crystal; space group; system; functional; computed smallest direct gap [eV]; observed
Au1 Li1 O6 Ta2; #146; -; r2SCAN; 1.974; -
hexagonal perovskite cesium magnesium chloride; -; -0.5% equibiaxial strain in (0001); PBEsol; 4.973; unstrained CsMgCl3 (P63/mmc): band gap 8.5 eV